DFT-r2SCAN run on Cu3InO3 [C2/c] finished: formation energy = -0.93 eV per atom
r²SCAN+rVV10 run on RuRhInSb4 [Pc] finished: formation energy = -0.33 eV per atom
r²SCAN+U run on Sr2FeOsO6 [I4/m] finished: formation energy = -2.30 eV per atom
DFT-r2SCAN run on Sr5O3 [P4/nmm] finished: formation energy = -2.19 eV per atom
DFT-r2SCAN run on CuPdTe3 [P-3m1] finished: formation energy = -0.23 eV per atom
DFT-r2SCAN run on B2 LaN finished: formation energy = -0.93 eV per atom; vs experimental value: LaN (Fm-3m): formation enthalpy = -316.9 kJ/mol (powder, 298 K, oxide melt solution calorimetry)
DFT-r2SCAN run on Sr4Fe6O12Te [I-43m] finished: formation energy = -2.13 eV per atom
DFT-r2SCAN run on BaMnPd6 [Fm-3m] finished: formation energy = -0.22 eV per atom
DFT-r2SCAN run on Fe3Sb [P63/mmc] finished: formation energy = 0.07 eV per atom
r²SCAN+rVV10 run on PtIrBr7 [P21/c] finished: formation energy = -0.35 eV per atom
DFT-r2SCAN run on K2Ba2GaGe2 [Pm] finished: formation energy = -0.47 eV per atom
DFT-r2SCAN run on Mg2NbN3 [P42/mmc] finished: formation energy = -0.77 eV per atom
DFT-r2SCAN run on Mn2RhO6 [P-31m] finished: formation energy = -1.60 eV per atom
r²SCAN+rVV10 run on MgBe4Se5 [Cc] finished: formation energy = -1.00 eV per atom
r²SCAN+rVV10 run on RuPd3P5 [C2/c] finished: formation energy = -0.40 eV per atom
r²SCAN+rVV10 run on Bi3SbTe6 [Pm] finished: formation energy = -0.23 eV per atom
DFT-r2SCAN run on FeAlGe2 [P4/nmm] finished: formation energy = 0.10 eV per atom
DFT-PBEsol run on Ti2Cr2AlC3 MAX phase finished: formation energy = -0.56 eV per atom
r²SCAN+rVV10 run on CuMgAlTe3 [P21/c] finished: formation energy = -0.53 eV per atom
DFT-r2SCAN run on L21 Ni2FeGa finished: formation energy = -0.23 eV per atom
r²SCAN+U run on Au5VO4 [I-4m2] finished: formation energy = -0.58 eV per atom
DFT-r2SCAN run on Pt3Zn5Sn2 [I-43m] finished: formation energy = -0.38 eV per atom
r²SCAN+U run on MnFeO3 [C2/c] finished: formation energy = -1.82 eV per atom
r²SCAN+rVV10 run on InReS3 [I-4m2] finished: formation energy = -0.55 eV per atom